First-principles data

- tetragonal Ag2S (disilver sulfide) (#90): HSE06 theoretical smallest valence-to-conduction band separation at the same k-point 1.48 eV; vs experiment: Ag2S (P21/c): band gap = 0.92 eV (powder, diffuse reflectance spectroscopy)
- orthorhombic CrOBr (chromium oxide bromide) (#59): HSE06 theoretical smallest valence-to-conduction band separation at the same k-point 3.02 eV
- triclinic BaGa2GeSe6 (BGGSe) (#1): HSEsol theoretical smallest valence-to-conduction band separation at the same k-point 2.87 eV, density 5.21 g/cm³, E_hull (compound itself excluded from the hull) 7 meV per atom; vs experiment: BaGa2GeSe6 (alloy, R3): band gap = 2.22 eV; BaGa2GeSe6 (trigonal, R3): density = 5.201 g/cm³ (X-ray density)
- orthorhombic Cu2CdSiSe4 (#31): HSE06 theoretical smallest valence-to-conduction band separation at the same k-point 1.59 eV, density 5.30 g/cm³, E_hull (compound itself excluded from the hull) -24 meV per atom
- monoclinic Cs2HgCl4 (caesium tetrachloromercurate) (#11): HSE06 theoretical smallest valence-to-conduction band separation at the same k-point 4.12 eV
- LiBiCu2O4 (P4/mmm): r2SCAN+rVV10 theoretical smallest valence-to-conduction band separation at the same k-point 0.19 eV
- IrTe6F3 (R-3c): HSE06 theoretical smallest valence-to-conduction band separation at the same k-point 1.95 eV
- orthorhombic LaSbF8 (#66): HSE06 theoretical smallest valence-to-conduction band separation at the same k-point 6.85 eV
- AgI3 (R-3m): HSE06 theoretical smallest valence-to-conduction band separation at the same k-point 0.74 eV
- chalcopyrite CuBS2: r2SCANh theoretical smallest valence-to-conduction band separation at the same k-point 2.60 eV, density 4.09 g/cm³, E_hull (compound itself excluded from the hull) -47 meV per atom; vs experiment: band gap = 3.61 eV (powder, UV-Vis diffuse reflectance)
- orthorhombic CuSi2N3 (#36): HSE06 theoretical smallest valence-to-conduction band separation at the same k-point 3.79 eV, density 4.52 g/cm³, E_hull (compound itself excluded from the hull) 106 meV per atom
- monoclinic RbNaIn2Te4 (#7): r²SCAN theoretical smallest valence-to-conduction band separation at the same k-point 1.33 eV